Calculated properties

InBP2 in R3m, (0001) in-plane biaxial strain of -1.2% by PBE -> density of states within about 0.2 eV of the Fermi level 0.091 states/eV per atom, energy relative to the unstrained cell 2.809 meV/atom, mean in-plane stress, positive in tension -1.737 GPa
rock-salt lutetium monosulfide in Fm-3m by PBE -> density of states within about 0.2 eV of the Fermi level 0.410 states/eV per atom, mean Fermi velocity 9.541 10⁵ m/s
Cu3In in P-3m1, under 2 GPa by PW91 (remark: doubtful) -> density of states within about 0.2 eV of the Fermi level 0.303 states/eV per atom
ScGaN2 in R-3m, using the ScInN2 cell parameters by GW (G₀W₀@PBE) -> calculated smallest direct gap 2.264 eV
wurtzite zinc selenide in P6_3mc by r2SCAN+D4 (remark: doubtful: it includes the strain energy of another functional's geometry) -> formation energy -0.84 eV per atom; vs experiment: ZnSe (F-43m): formation enthalpy = -163 kJ/mol, or -0.845 eV/atom (298 K)
TiTaSi4 in P2_1/m, P21/m configuration, 33% heteroatomic pairs by vdW-DF-C09 (remark: doubtful: it includes the strain energy of another functional's geometry) -> energy relative to the P21/m order with 67% unlike pairs 0.327 meV/atom
Pt3TeSSe4, sheet, +1.6% uniaxial strain along a shortest lattice vector, other dimensions held by PBE (remark: doubtful) -> electron affinity 4.63 eV
SiBr4 in P21/c, +0.75% uniaxial strain along [001] by r2SCAN+D3(BJ) -> volume 33.5 Å³ per atom; vs experiment: unstrained SiBr4 (P21/c): volume = 33.91 Å³/atom (147 K, diffraction)